DFT-PBE run on Au6 In1 Y1 (P4/mmm) finished: D_calc = 14.64 g cm⁻³, decomposition energy ΔEd (compound minus competing phases) = 43 meV per atom, crystal binding energy relative to isolated atoms = 3.48 eV atom⁻¹, total DOS at the Fermi energy = 0.40 per eV per atom
DFT-PBE run on Li2MoO4 (R3) finished: theoretical lowest direct bandgap = 4.46 eV
DFT-r2SCAN run on FeCu (P4/mmm) finished: D_calc = 8.40 g cm⁻³, decomposition energy ΔEd (compound minus competing phases) = 130 meV per atom, crystal binding energy relative to isolated atoms = 4.15 eV atom⁻¹, total DOS at the Fermi energy = 0.54 per eV per atom
the Hubbard-I limit (on PBEsol, with multiplets scaled as the lanthanides' are) run on C2 Co1 U1 (P4/nmm) finished: f-ion oxidation state (Hubbard-I) = 4, energy to transfer an electron from the valence band to the f shell (Hubbard-I) = 0.9 eV
r2SCAN+rVV10 run on Br6 Cs1 Rb3 (I4mm) finished: E_f = -1.59 eV atom⁻¹
DFT-r2SCAN run on C6 Ca1 (R-3m) finished: E_f = -0.06 eV atom⁻¹
DFT-HSE06 run on NO2 (P21/m) finished: theoretical band-gap energy = 3.27 eV
DFT-PBE run on lead chromate (I4_1/amd) finished: atomic volume = 16.3 Å^3/atom [expt.: PbCrO4 (P21/c): volume 14.67 Å³/atom (diffraction)]
DFT-PBE run on Cr1 Mn1 Ti1 (P4_122) finished: atomic volume = 13.0 Å^3/atom
DFT-r2SCAN run on Be3 F9 Mg1 Na1 (R3) finished: D_calc = 2.21 g cm⁻³, decomposition energy ΔEd (compound minus competing phases) = 30 meV per atom, crystal binding energy relative to isolated atoms = 5.07 eV atom⁻¹
r2SCAN+D4 run on H7P3O5Cl2 (P1) finished: magnetic moment per atom = 0.00 μ_B/atom
DFT-r2SCAN run on Ba2 O9 Si3 Sr1 (P6_3/m) finished: D_calc = 4.11 g cm⁻³, decomposition energy ΔEd (compound minus competing phases) = 62 meV per atom, crystal binding energy relative to isolated atoms = 6.22 eV atom⁻¹